Simulation summary

aluminum antimonide (Cmcm)
functional: DFT-PBEsol
calculated density: 5.499 g/cm3
avg. NN distance rNN: 2.813 angstrom
a: 5.625 angstrom
cell parameter along the b axis: 5.895 angstrom
length of lattice vector c: 16.26 angstrom
closest interatomic contact involving aluminum: 2.813 angstrom
lab value: AlSb (F-43m): density = 4.26 g/cm³ (300 K)

MgSO (R3m), +0.8% (0001) biaxial strain
functional: DFT-PBEsol
theoretical bandgap energy: 0.00 eV

NbTa2Si6 (C222)
functional: MACE-MPA-0 (machine-learned potential)
bulk modulus B0: 247 GPa

Ta2VCN2 (Amm2)
functional: rev-vdW-DF2
theoretical bandgap energy: 0.00 eV

Li2TaNbO6 (R3), external pressure of 1.5 GPa
functional: DFT-r2SCAN
remark: doubtful
electron effective mass m*: 1.31 m₀

InAl2Sb3 (P3m1)
functional: PET-OMat-S (machine-learned potential)
bulk modulus B0: 45 GPa

RbAsF6 (R-3)
functional: GW (G₀W₀@PBE)
theoretical smallest valence-to-conduction band gap at the same k-point: 9.804 eV

Y2Ge2Te5 (P-3m1), ordering with P-3m1 symmetry, 43% of pairs unlike
functional: rVV10
formation energy from the elements: -0.76 eV per atom

IrNi3 (Pmm2)
functional: MACE-MPA-0 (machine-learned potential)
formation energy from the elements: 0.03 eV per atom

AlB2N3 (P3m1)
functional: rev-vdW-DF2
mean atomic volume: 8.8 Å^3/atom

stishovite (silica)
functional: PBE0
theoretical smallest valence-to-conduction band gap at the same k-point: 8.351 eV
lab value: optical gap = 8.75 eV (single crystal, 290 K, optical absorption threshold)

HgZn5Se6 (Pm), -1% (001) biaxial strain
functional: mBJ
hole effective mass (harmonic mean over directions): 0.462 m₀

Cs3RbPt2Cl12 (P-4m2), [001]–[100] shear strain: +2.25%
functional: DFT-PBE
remark: doubtful
electron effective mass m*: 1.00 m₀

BaPbZr2O6 (Pmm2), +2% biaxial strain in the (001) plane
functional: DFT-PBE
theoretical bandgap energy: 3.16 eV

Hg3Zn3SSe5 (P3m1)
functional: PET-OMAD-S (machine-learned potential)
Hill shear modulus: 18.81 GPa
VRH-averaged elastic modulus E: 50.70 GPa
C11: 75.28 GPa
C12: 42.54 GPa
C13: 40.19 GPa
C33: 109.3 GPa

RuCoNi (C2/m)
functional: DFT-PBEsol
average DOS within approximately ±0.2 eV of the Fermi level: 1.375 states/eV per atom
DOS spin polarization near EF: -16.89 %
largest local magnetic moment (spin contribution): 1.372 μB

gallium nitride, two-dimensional crystal
functional: MS2
CBM depth below vacuum: 2.90 eV

InGaAlP3 (P3m1)
functional: DFT (LDA)
remark: without LO-TO splitting
highest-frequency Γ mode without LO–TO splitting: 444 1/cm

IrCo (R-3m), -0.75% (0001) biaxial strain
functional: PW91
remark: not the ground state
average DOS within approximately ±0.2 eV of the Fermi level: 1.463 states/eV per atom
average Fermi velocity: 3.802 10⁵ m/s
DOS spin polarization near EF: -5.22 %
largest local magnetic moment (spin contribution): 1.328 μB

Ga2AsSb (R3m), +3% axial strain in the [0001] direction
functional: DFT-r2SCAN
average DOS within approximately ±0.2 eV of the Fermi level: 0.015 states/eV per atom
E(ε) − E(0): 8.478 meV/atom
uniaxial normal stress (compression negative): 3.445 GPa

Zn2SnGeO6 (R3), -1.6% (0001) biaxial strain
functional: vdW-DF-cx
electron effective mass m*: 0.21 m₀

molybdenum mononitride (P63/mmc)
functional: DFT-PBEsol
average DOS within approximately ±0.2 eV of the Fermi level: 0.382 states/eV per atom

SnTiN2Cl2 (Pmm2)
functional: PBE+D3(BJ)
remark: without LO-TO splitting
highest-frequency Γ mode without LO–TO splitting: 785 1/cm

Al4Te (P42/nmc)
functional: DFT-PBEsol
mean atomic volume: 20.7 Å^3/atom

MoSeTe, two-dimensional crystal
functional: DFT-HSE06
remark: doubtful
CBM depth below vacuum: 3.98 eV

BaSb2Co2O7 (C2)
functional: PBE+U
magnetization M: 0.00 Bohr magnetons per atom

La5YO9 (R3)
functional: DFT-PBE
remark: doubtful
electron effective mass m*: 1.36 m₀

K3TaO8 (I-42m), +1.6% (001) biaxial strain
functional: SCAN
theoretical bandgap energy: 3.78 eV

MoNbTe4 (P-6m2)
functional: rVV10
calculated density: 7.064 g/cm3
avg. NN distance rNN: 2.807 angstrom
a: 3.674 angstrom
length of lattice vector c: 14.06 angstrom
mean distance between the niobium site and the 6 closest atoms: 2.831 angstrom

Si5CGe4 (R3m), +2% axial strain in the [0001] direction
functional: GFN1-xTB (tight binding)
mean atomic volume: 20.7 Å^3/atom

HfTi2VS8 (P2/m)
functional: DFT-PBE
magnetization M: 0.08 Bohr magnetons per atom

Cd4Hg2SeS5 (P3m1), +1.5% (11-20) biaxial strain
functional: DFT-r2SCAN
E(ε) − E(0): 3.095 meV/atom
average in-plane stress (tensile positive): 1.269 GPa